DFT results

LiCuF<sub>2</sub> [R-3m]; HSE; calculated VBM–CBM gap: 3.62 eV
Mg<sub>2</sub>SnO<sub>4</sub> [Pbam]; HSE; calculated VBM–CBM gap: 4.70 eV
NaPbSeBr [P4/nmm]; HSE; calculated VBM–CBM gap: 1.55 eV
AgAlGeSe4 [I-4]; an optimally tuned hybrid with spin-orbit coupling; calculated VBM–CBM gap: 2.96 eV [expt.: AgAlGeSe4 (phase not stated): optical gap = 2.02 eV (298 K)]
KBiSe<sub>2</sub> [Fdd2]; HSE; calculated VBM–CBM gap: 2.12 eV [expt.: KBiSe2 (R-3m): optical gap = 1.09 eV (at room temperature, by diffuse reflectance, on a powder)]
SnSe [R3m]; r²SCAN; calculated VBM–CBM gap: 0.26 eV [expt.: SnSe (Pnma): band gap = 0.9 eV (indirect)]
CaBrCl [P4/nmm]; HSE; calculated VBM–CBM gap: 5.41 eV
CuZnGe [F-43m]; GGA-PBEsol; calculated VBM–CBM gap: 0.00 eV
Ge<sub>2</sub>SbTe<sub>3</sub>Cl [R3m]; HSE; calculated VBM–CBM gap: 1.00 eV
AlO(OH) [Pmn21]; HSE; calculated VBM–CBM gap: 7.80 eV
CaSnP<sub>2</sub> [P3m1]; r²SCAN; calculated VBM–CBM gap: 0.00 eV
LaHgO2F [Pnma]; HSE; calculated VBM–CBM gap: 4.17 eV